First-principles data

| crystal | symmetry | case | measured | method | remark | result |
|---|---|---|---|---|---|---|
| tetragonal AlGaPd$_{2}$Ta$_{2}$ | P$\bar{4}$m2 | - | - | HSE06 | - | calculated electronic band gap 0.67 eV |
| cubic Cd$_{4}$B$_{6}$O$_{13}$ | I$\bar{4}$3m | - | - | r2SCAN | - | net spin moment 0.00 Bohr magnetons per atom |
| orthorhombic ZrSc | Pmma | - | - | r2SCAN+rVV10, from the Fermi surface | - | average plasma frequency 3.23 eV |
| AgBiO3 | R-3 | - | - | r2SCAN with spin-orbit coupling | - | E$_{inv}$ (r2SCAN, negative for inverted bands) -0.05 eV |
| Hf3PdH2 | Pmmm | - | - | isotropic Eliashberg theory in PBEsol | - | isotropic Eliashberg T$_{c}$ 3.4 K |
| tetragonal LuAgS$_{2}$ | I4$_{1}$md | - | - | HSE06 | - | calculated smallest direct band-gap energy E$_{g}$,dir 3.29 eV |
| hexagonal HgPdRa | P$\bar{6}$2m | - | - | r2SCAN | - | formation enthalpy -0.51 eV atom⁻¹ |
| orthorhombic NbKB$_{2}$O$_{6}$ | Pmn2$_{1}$ | without spin polarization | - | r2SCAN+rVV10 | - | ρ 3.13 g/cm³; cohesive energy E$_{c}$ 6.43 eV atom⁻¹ |
| rhombohedral KN$_{3}$ | R$\bar{3}$m | - | KN3 (I4/mcm): static permittivity = 6.9 | r2SCAN | - | total (electronic + ionic) dielectric constant 8.2 |
| orthorhombic PtPd$_{2}$H$_{2}$ | Immm | - | - | r2SCAN | - | net spin moment 0.00 Bohr magnetons per atom |
| orthorhombic AlLiS$_{2}$ | Pna2$_{1}$ | - | - | r2SCAN | without LO-TO splitting | highest Γ-point phonon frequency 474 1/cm |
| trigonal ScSCl | P3m1 | - | - | rev-vdW-DF2 | - | cell volume per atom 23.0 A^3/atom |
| tetragonal PdNiTbP$_{2}$ | I$\bar{4}$m2 | - | - | PBEsol | - | full-QHA α$_{V}$/3 at 300 K (PBEsol) 14.6 10⁻⁶/K; PBEsol percentage of the other modes' thermal expansion cancelled at 300 K by phonons that stiffen on expansion 0.0 % |
| tetragonal SnSe$_{2}$ | P4$_{2}$/nmc | - | SnSe2 (1T layered hexagonal (trigonal), P-3m1): band gap = 1.0 eV (optical absorption) | HSE06+D3 | - | calculated electronic band gap 1.15 eV |
| tetragonal GaKTe$_{2}$ | I$\bar{4}$2d | - | - | at 1550 nm, r2SCAN carried to HSE06's gap by Miller's rule | - | largest nonlinear optical coefficient d over all directions at 1550 nm with all waves co-polarised 40.84 pm/V; powder SHG coefficient at 1550 nm 29.89 pm/V; NLO FOM d²/n³ (phase-matched, 1550 nm) 0.00 pm²/V²; largest effective nonlinear optical coefficient d$_{eff}$ under phase matching at 1550 nm 0.00 pm/V |
| HgPo | Fm-3m | - | - | PBEsol with the coupling to phonons | - | electronic heat capacity coefficient γ$_{el}$ 6.06 mJ/(mol K²) |
| monoclinic BiTeCl | P2$_{1}$/m | - | - | r2SCAN+rVV10 | - | total (electronic + ionic) dielectric constant 28.0 |
| tetragonal RbBF$_{4}$ | I4$_{1}$/amd | - | - | r2SCAN | - | high-frequency relative permittivity 1.77 |
| Li8BaCd | R-3m | - | - | r2SCAN | - | minimum optical phonon frequency at q = 0 30 1/cm; ω$_{max}$(Γ) without LO-TO splitting 340 1/cm; in-phase vibration frequency of Ba and its periodic replicas 45 1/cm |
| orthorhombic SnZnP$_{2}$ | Pmc2$_{1}$ | - | - | HSE06 | - | cell volume per atom 22.8 A^3/atom |
| hexagonal Ni$_{2}$La$_{2}$I | P$\bar{6}$m2 | - | - | PBEsol | - | cell volume per atom 24.9 A^3/atom |
| trigonal Hg$_{3}$PCl$_{3}$ | P$\bar{3}$m1 | - | - | the Wannier-Mott model (on r2SCAN's masses and permittivity) | - | exciton Bohr radius (Wannier-Mott model) 12.4 angstrom; Wannier-Mott exciton binding energy 0.109 eV |
| monoclinic SnBaBrCl$_{3}$ | P2$_{1}$/m | - | - | r2SCAN+rVV10 | - | net spin moment 0.00 Bohr magnetons per atom |
| RbScTe2 | R-3m | - | - | r2SCAN | - | total (electronic + ionic) dielectric constant 13.8 |